Simulation summary

Within rVV10, hexagonal molybdenum tantalum telluride (MoTaTe4) in No. 187 is found to have a cell volume per atom of 28 A^3/atom.
Within rSCAN, trigonal RePtS2Se2 in No. 156 (remark: doubtful: it includes the strain energy of another functional's geometry) is found to have a heat of formation of 0.0 eV/atom.
Within PBE, a sheet of niobium molybdenum telluride (NbMoTe4) is found to have a workfunction of 5.0 eV.
half-Heusler LuNiSb in F-43m (+1.2% biaxial strain in the (111) plane) was studied in PBEsol, where its cell volume per atom equals 20 A^3/atom. When unstrained LuNiSb (F-43m) is measured, the volume is 20.04 Å³/atom (diffraction).
Within r²SCAN, cubic CoAl intermetallic in No. 221 (using the IrAl cell parameters) is found to have a magnetic moment of 0.2 μB per atom.
orthorhombic Zn5SSe3Te in No. 44 was studied in PBE, where its arithmetic mean of the Voigt and Reuss shear moduli equals 26.90 GPa, its VRH-averaged elastic modulus E equals 69.47 GPa, its Voigt-Reuss-Hill Poisson ratio ν_VRH equals 0.291, its polycrystalline longitudinal elastic wave velocity v_l equals 4.268 km s⁻¹ and its transverse acoustic velocity v_T in polycrystalline form equals 2.317 km s⁻¹.
Within PET-MAD-S 1.6 (machine-learned potential), tetragonal ordered GeSe0.5Te0.5 in No. 123 (at 1.5 gigapascals) is found to have a lowest ω_opt(Γ) (< 0 if imaginary) of -124.2 1/cm.
Within PBEsol, Mo6CoAg in Pm-3 is found to have a unit-cell parameter a of 4.912 Å, a density of 10.40 g/cm3, a mean nearest-neighbor separation of 2.470 Å, a minimum distance from Co to its nearest neighbors of 2.729 Å and a maximum distance from Co to its first-shell neighbors of 2.729 Å.
Within SCAN, Cd2SeS in P-4m2 (+1.5% biaxial strain in the (001) plane) is found to have a cell volume per atom of 27 A^3/atom.
Within LDA, cubic LiNiAl2 intermetallic in No. 225 (at 2 gigapascals) is found to have a calculated band gap of 0.0 eV.
trigonal Al3NPAs in No. 156 (uniaxial strain ∥ [0001]: +1.5%, transverse dimensions constant) was studied in vdW-DF-cx, where its E(ε) − E(0) equals 2.346 meV per atom and its σ (uniaxial, tension positive) equals 2.857 GPa.
Within PBE+rVV10L, Ru4Ge3Sn in R3 (remark: doubtful: it includes the strain energy of another functional's geometry) is found to have a heat of formation of -0.2 eV/atom.
Within r²SCAN, trigonal rubidium iron tin oxide (RbFeSnO4) in No. 159 is found to have a largest on-site spin moment of 4.010 μB.
Within GFN1-xTB (tight binding), rhombohedral ordered Ga0.6Al0.4P in No. 160 is found to have a cell volume per atom of 22 A^3/atom.
w-AlN was studied in PBE, where its cell volume per atom equals 11 A^3/atom. Experiment gives it a volume of 10.43 Å³/atom (diffraction).
Within PBE, tetragonal ordered Sn0.5Si0.5O2 in No. 109 ([001] axis strained uniaxially by +0.5%) is found to have an electron effective mass of 0.26 m0.
MnNiB2P2 in Pm (+1.2% biaxial strain in the (010) plane) was studied in PBEsol, where its cell volume per atom equals 11 A^3/atom.
Within WC, Ti2InC in P63/mmc is found to have a heat of formation of -0.8 eV/atom.
NaSn5 in P-421m was studied in r²SCAN, where its density of electronic states g(E) within roughly 0.4 eV on either side of the Fermi level equals 0.211 states/eV per atom.
Within PBEsol, monoclinic cobalt nickel silicide (Co3NiSi8) in No. 12 ([010] axis strained uniaxially by +0.5%) is found to have a density of electronic states g(E) within roughly 0.4 eV on either side of the Fermi level of 0.282 states/eV per atom, an E(ε) − E(0) of 0.214 meV per atom and a σ (uniaxial, tension positive) of 1.099 GPa.
monoclinic TaWS3Se in No. 6 was studied in LDA, where its density of electronic states g(E) within roughly 0.4 eV on either side of the Fermi level equals 0.426 states/eV per atom.
Within PET-OMat-S (machine-learned potential), monoclinic Zn5Mg3SSe7 in No. 6 ((010) in-plane biaxial strain of +3%, no out-of-plane cell relaxation) is found to have an E(ε) − E(0) of 15.80 meV per atom and a mean in-plane stress σ_∥ (positive = tensile) of 3.254 GPa.
hexagonal cadmium bismuth chloride (Cd2BiCl) in No. 187 was studied in RPBE, where its heat of formation equals -0.3 eV/atom.
CsCl-type VMn was studied in MACE-MPA-0 (machine-learned potential) (remark: without LO-TO splitting), where its highest optical phonon frequency at Γ equals 233 1/cm.